Crystal	Space group	Case	expt.	Method	Remark	Result
CaGe	Pnma	-	-	r2SCAN meta-GGA	-	density ρ 3.81 g/cc; energy above the convex hull of competing phases 9 meV per atom; E_coh per atom 3.73 eV/atom; total density of states (TDOS) at EF 0.33 per eV per atom
NiCu2Be2	P4/mbm	(210) surface, no spin	-	r2SCAN meta-GGA	-	surface energy 1.94 J/m²
Ta2TcB2	Cmmm	-	-	r2SCAN meta-GGA	-	net magnetization 0.00 Bohr magnetons per atom
Zr3Tl4O12	P-1	-	-	r2SCAN meta-GGA	-	net magnetization 0.00 Bohr magnetons per atom
Au2MgF8	P2_1/c	-	volume 14.02 Å³/atom (diffraction)	r2SCAN meta-GGA	-	mean atomic volume 13.9 Å^3/atom
PdCu3Ga2	P-3m1	-	-	r2SCAN meta-GGA	-	shear elastic modulus 45 GPa; modulus of elasticity in tension 123 GPa
Ba2SiS3F2	Pnma	K on Ba's site	-	r2SCAN+rVV10, against HSE06's band edges	-	dopant acceptor level above the VBM 1.07 eV; distance of the deepest charge transition level from the closer band edge 1.07 eV
SmBa4SbS4	I4/m	-	-	r2SCAN+rVV10	-	mean atomic volume 32.5 Å^3/atom
Ba2ScCl7	P42/m	-	-	HSE06 hybrid DFT	-	computed E_gap 5.47 eV
KNbTe2	Cm	(010) surface	-	r2SCAN+rVV10	-	surface energy 0.38 J/m²
Ga4SrO7	P6_3/m	-	-	r2SCAN meta-GGA	-	density ρ 5.34 g/cc; energy above the convex hull of competing phases 5 meV per atom; E_coh per atom 5.05 eV/atom
CaMgMo6S8	P1	-	-	evGW0	-	computed E_gap 2.00 eV
2H-BaNiO3	P63/mmc	-	-	HSE06 hybrid DFT	-	computed minimum direct band gap 3.25 eV
HfGe	Pnma	(210) surface, slab: large	-	r2SCAN meta-GGA	-	O adsorption energy (r2SCAN) -1.14 eV
WNb5Li6OF35	P1	(001) surface	-	band alignment in G0W0 (on r2SCAN's bands)	from the mean of two unlike faces	quasiparticle ionisation energy (IE) from G_0W_0 11.95 eV; electron affinity χ at the G_0W_0 level 4.11 eV
WN2	P6422	interstitial H	-	r2SCAN meta-GGA	-	relaxation volume Ω_rel of an interstitial hydrogen atom -9.6 Å3; net spin moment change of the simulation cell after inserting one hydrogen atom 0.00 Bohr magnetons